rev-vdW-DF2 predicts that the platinum silicide PtSi4 in No. 68 (remark: doubtful: it includes the strain energy of another functional's geometry) has an E_f of -0.2 eV per atom.
PBEsol gives Y2Ru2O7 pyrochlore (-1.5% uniaxial strain along [001]) a magnetization M of 0.1 Bohr magnetons per atom.
r2SCAN gives the Ti-Ni-In compound TiNi4In3 in No. 139 an E_f of -0.3 eV per atom.
BEEF-vdW predicts that BaCu2Se2 in Pnma (+3% biaxial strain in the (001) plane) has a cell volume per atom of 24 Å3/atom. In experiments on unstrained BaCu2Se2 (Pnma), the volume is 21.75 Å³/atom (diffraction).
PBEsol+DMFT gives VNi7 in Fm-3m a largest long-lived d-shell local moment in the paramagnetic state of 0.344 μB, a largest instantaneous d-shell magnetic moment of 1.941 μB and an effective mass enhancement of 1.855.
PBEsol predicts that monoclinic NiCo2Se4 has a cell volume per atom of 16 Å3/atom.
vdW-DF2 predicts that AlSiO3 in No. 162 (+0.5% biaxial strain in the (0001) plane) has a hole effective mass (harmonic mean over directions) of 0.942 m_0, an E_strain of 0.698 meV/atom and a ⟨σ∥⟩ (tension positive) of 1.887 GPa.
r2SCAN predicts that Cs3Rb2CuSbP in No. 160 has a hole effective mass (harmonic mean over directions) of 1.190 m_0.
mBEEF predicts that the Ti-Ni-Pt compound TiNi4Pt5 in No. 123 (remark: doubtful) has a magnetization M of 0.5 Bohr magnetons per atom.
PET-MAD-S 1.6 (machine-learned potential) gives ordered Sn0.5Si0.125Ge0.375 in No. 25 a cell volume per atom of 28 Å3/atom.
SevenNet-0 (machine-learned potential) gives the Ni-Cu-In compound Ni2CuIn4 in No. 166 a Voigt–Reuss–Hill shear modulus of 18.17 GPa, a modulus of elasticity (Hill average) of 50.58 GPa, an elastic modulus C11 of 98.29 GPa, an elastic modulus C12 of 67.26 GPa, an elastic modulus C13 of 65.41 GPa and an elastic modulus C33 of 107.9 GPa.
r2SCAN predicts that ordered ScInTe1.75Se0.25 in No. 160 (remark: doubtful: it includes the strain energy of another functional's geometry) has an E_f of -1.0 eV per atom.
r2SCAN+rVV10 gives the iron gallium silicide Fe3Ga2Si4 in No. 63 (remark: doubtful: it includes the strain energy of another functional's geometry) an E_f of -0.2 eV per atom.
r2SCAN predicts that the Au-Cu-In compound Au2CuIn in No. 123 has a D_calc of 13.91 g/cm^3, an average nearest-neighbour interatomic distance of 2.754 angstrom, a unit-cell parameter a of 3.198 angstrom, a cell length c of 6.679 angstrom and a minimum distance from Au to any other atom of 2.692 angstrom.
PBEsol predicts that Ag2Au6GaSb in C2 has a cell volume per atom of 18 Å3/atom.
OFR2 predicts that the Mn-Ni-Zn compound MnNiZn6 in No. 139 (at 12 GPa) has a magnetization M of 0.0 Bohr magnetons per atom.